{"formula": "Ba2Sr2AsSbI2", "sg": "P2/m", "xc": "TASK", "remark": "doubtful", "mh* (harmonic average over directions) [mₑ]": 0.959}
{"formula": "YZnAsO", "sg": "R-3m, #166", "xc": "GGA-PBEsol", "formation energy [eV/atom]": -1.86}
{"formula": "Al6AsSb5", "sg": "Pmm2, #25", "xc": "GGA-PBEsol", "remark": "doubtful", "mean electronic dielectric constant ε∞": 11.68, "lattice thermal conductivity at 300 K, averaged over x, y and z [W/mK]": 25.88, "mean phonon thermal conductivity κph at 300 K, excluding phonon-isotope scattering [W/mK]": 26.25, "n∞ (orientational average)": 3.418}
{"formula": "Sr2PtAl", "sg": "R3m", "case": "-2% uniaxial strain along [11-20]", "xc": "BEEF-vdW", "atomic volume [Å3/atom]": 34.4}
{"formula": "ordered Ga0.5Al0.5P0.5Sb0.5", "sg": "Pmm2, #25", "xc": "PET-MAD-S 1.6 (machine-learned potential)", "wavenumber of the lowest-lying optical phonon at the Brillouin zone centre (negative if imaginary) [cm⁻¹]": 80.44, "lattice thermal conductivity at 300 K, averaged over x, y and z [W/mK]": 27.31, "mean phonon thermal conductivity κph at 300 K, excluding phonon-isotope scattering [W/mK]": 28.04}
{"formula": "Ca2MgTe2S", "sg": "Immm, #71", "xc": "optB88-vdW", "remark": "doubtful", "electron effective mass m* [mₑ]": 0.46}
{"formula": "epsilon-molybdenum(VI) oxide", "case": "uniaxial strain ∥ [001]: -0.75%", "xc": "HISS+SOC", "theoretical bandgap energy [eV]": 3.94, "observed": "unstrained MoO3 (orthorhombic alpha-MoO3, Pnma): band gap 3.2 eV"}
{"formula": "Y5Co4Cu", "sg": "P4/mmm, #123", "case": "at the lattice parameters of Sc5Co4Cu", "xc": "HSE06", "theoretical bandgap energy [eV]": 0.00}
{"formula": "Au4Se4Br3F", "sg": "P1, #1", "xc": "HSE06", "electron effective mass m* [mₑ]": 0.39}
{"formula": "ordered In0.8Al0.2P0.2Sb0.8", "sg": "R3m, #160", "xc": "r²SCAN", "formation energy [eV/atom]": -0.21}
{"formula": "CaFe2Si2N", "sg": "I4/mmm, #139", "xc": "HSE06", "atomic volume [Å3/atom]": 14.2}
{"formula": "Mo6Ge2P", "sg": "P-62m, #189", "xc": "GGA-PBEsol", "atomic volume [Å3/atom]": 14.6}
{"formula": "MgLuNO", "sg": "P4/mmm, #123", "xc": "LAK", "electron effective mass m* [mₑ]": 0.28}
{"formula": "NbIrPb", "sg": "F-43m, #216", "xc": "DD-PBE0", "theoretical lowest direct bandgap [eV]": 1.357}
{"formula": "ordered In0.2Ga0.2Al0.6N", "sg": "R3m, #160", "xc": "HISS", "theoretical bandgap energy [eV]": 2.99}
{"formula": "ordered Cd0.4Hg0.6Te", "sg": "R3m, #160", "case": "under biaxial strain of -3% in the (0001) plane", "xc": "r²SCAN", "ΔE vs. the undeformed cell [meV atom⁻¹]": 14.88, "average of the two in-plane principal stresses (tension taken as positive) [GPa]": -2.289}
{"formula": "Hf3SSe5", "sg": "P31m, #157", "xc": "LDA", "electron effective mass m* [mₑ]": 0.46}
{"formula": "Sc3VRu4", "sg": "P4/mmm, #123", "xc": "GGA-PBEsol", "formation energy [eV/atom]": -0.47}
{"formula": "Mg4ZnO5", "sg": "I4/m", "xc": "PET-MAD-S 1.6 (machine-learned potential)", "remark": "without LO-TO splitting", "top zone-centre optical mode [cm⁻¹]": 530}
{"formula": "MnAgF6", "sg": "R-3", "xc": "r²SCAN", "density of electronic states g(E) within roughly 0.2 eV on either side of the Fermi level [states/eV per atom]": 0.469, "spin polarization near the Fermi level [%]": -100, "maximum site-projected spin moment [μ_B]": 2.559}
{"formula": "α-titanium", "case": "uniaxial strain ∥ [11-20]: -1%", "xc": "r²SCAN", "cell parameter along the c axis [Å]": 4.646, "D_calc [g/cm^3]": 4.613, "mean nearest-neighbor separation [Å]": 2.865, "shortest Ti–neighbor distance in the first coordination shell [Å]": 2.865, "maximum distance from Ti to its first-shell neighbors [Å]": 2.937, "average lateral strain [%]": 0.304, "observed": "unstrained Ti (hexagonal, P63/mmc): density 4.54 g/cm³; unstrained Ti (α, hcp, P63/mmc): a = 2.95, c = 4.72 Å (phase stable below 880 C)"}
{"formula": "Ta2NbRh9", "sg": "P-3m1, #164", "xc": "PET-OMat-S (machine-learned potential)", "wavenumber of the lowest-lying optical phonon at the Brillouin zone centre (negative if imaginary) [cm⁻¹]": 95.59}
{"formula": "TiNbAl4", "sg": "F-43m, #216", "xc": "GGA-PBEsol", "remark": "without LO-TO splitting", "top zone-centre optical mode [cm⁻¹]": 567}
{"formula": "Cs2ZrBr5I", "sg": "I4mm, #107", "xc": "PET-MAD-S 1.6 (machine-learned potential)", "formation energy [eV/atom]": -1.98}
{"formula": "ordered LiGaS0.5Te1.5", "sg": "C2, #5", "xc": "r²SCAN+D3(BJ)-ATM", "formation energy [eV/atom]": -0.85}
{"formula": "TaW", "sg": "Fd-3m, #227", "xc": "PET-OMAD-S (machine-learned potential)", "remark": "without LO-TO splitting", "top zone-centre optical mode [cm⁻¹]": 202}
{"formula": "Cu2IrGa", "sg": "P4/mmm, #123", "xc": "r²SCAN", "D_calc [g/cm^3]": 12.62, "mean nearest-neighbor separation [Å]": 2.571, "unit-cell parameter a [Å]": 3.636, "cell parameter along the c axis [Å]": 3.871, "⟨dNN⟩ (Ga site, 12-fold coordination) [Å]": 2.628}
{"formula": "ZrNiCuIn", "sg": "F-43m, #216", "xc": "HSE06", "atomic volume [Å3/atom]": 15.9}
{"formula": "Y2ZnSnN4", "sg": "Pm, #6", "xc": "WC", "theoretical bandgap energy [eV]": 0.15}
{"formula": "HgPbS2", "sg": "P-4m2, #115", "xc": "N12-SX", "theoretical bandgap energy [eV]": 1.24}
{"formula": "ScAgZn2", "sg": "Fm-3m", "xc": "r²SCAN", "unit-cell parameter a [Å]": 6.398, "D_calc [g/cm^3]": 7.193, "mean nearest-neighbor separation [Å]": 2.770}
{"formula": "AlTi5", "sg": "P-6m2, #187", "case": "under 10 GPa", "xc": "MACE-MPA-0 (machine-learned potential)", "remark": "without LO-TO splitting", "top zone-centre optical mode [cm⁻¹]": 313}